{"formula": "AgAlSeTe", "sg": "Cc, #9", "xc": "DFT (PBE)", "length of lattice vector a [angstrom]": 8.794, "unit cell dimension b [angstrom]": 8.800, "lattice parameter c [angstrom]": 7.207, "crystal density [g/cm^3]": 5.020, "average nearest-neighbor distance ⟨d_NN⟩ [angstrom]": 2.554, "conventional unit cell angle β [deg]": 125.9}
{"formula": "Nowotny–Juza LiZnN", "xc": "DFT (PBEsol)", "length of lattice vector a [angstrom]": 4.859, "crystal density [g/cm^3]": 4.997, "average nearest-neighbor distance ⟨d_NN⟩ [angstrom]": 2.104, "observed": "a = 4.877 Å (C1_b, ordered), density 4.61 g/cm³ (antifluorite type)"}
{"formula": "AuCuNiSn", "sg": "Pmn21, #31", "xc": "DFT (PBE)", "longest Au–neighbour distance in the first coordination sphere [angstrom]": 2.966}
{"formula": "Hf2TiVO8", "sg": "C2/m", "case": "-1.6% biaxial strain in the (001) plane", "xc": "DFT (PBEsol)", "length of lattice vector a [angstrom]": 9.184, "unit cell dimension b [angstrom]": 6.072, "lattice parameter c [angstrom]": 4.760, "crystal density [g/cm^3]": 7.303, "average nearest-neighbor distance ⟨d_NN⟩ [angstrom]": 1.954, "minimum first-shell distance around O [angstrom]": 1.912}
{"formula": "MnAgAl2", "sg": "P4/mmm", "xc": "DFT (PBE)", "average volume per atom [A^3/atom]": 14.8}
{"formula": "NiAg11Sn3Sb", "sg": "Pm, #6", "xc": "r2SCAN meta-GGA", "length of lattice vector a [angstrom]": 5.154, "unit cell dimension b [angstrom]": 4.747, "lattice parameter c [angstrom]": 12.08, "crystal density [g/cm^3]": 9.682, "average nearest-neighbor distance ⟨d_NN⟩ [angstrom]": 2.855, "conventional unit cell angle β [deg]": 90.80}
{"formula": "YB6", "sg": "Pm-3m, #221", "xc": "DFT (PBE)", "incompressibility [GPa]": 171, "observed": "bulk modulus 165.9 GPa (cubic CaB6-type, 300 K, synchrotron X-ray diffraction in diamond anvil cell)"}
{"formula": "hcp Re", "case": "at 5 gigapascals", "xc": "TPSS", "density of states within about 0.2 eV of the Fermi energy [states/eV per atom]": 0.829, "average Fermi velocity [10⁵ m/s]": 5.560}
{"formula": "bcc Ir", "xc": "r2SCAN meta-GGA", "calculated E_g [eV]": 0.00, "observed": "Ir (phase not stated): band gap 0 eV (metallic, no gap)"}
{"formula": "Al", "sg": "I41/amd, #141", "xc": "r2SCAN meta-GGA", "density of states within about 0.2 eV of the Fermi energy [states/eV per atom]": 0.462, "average Fermi velocity [10⁵ m/s]": 14.62}
{"formula": "LuGa2AlS6", "sg": "R3", "xc": "DFT-LDA", "electron effective mass [mₑ]": 0.37}
{"formula": "rocksalt BaSe", "case": "at 2 gigapascals", "xc": "GW (G0W0@LDA)", "calculated E_g (direct) [eV]": 2.945, "observed": "BaSe (NaCl type, Fm-3m) at ambient pressure: smallest direct gap 3.66 eV (single crystal, 2 K, direct gap at X point)"}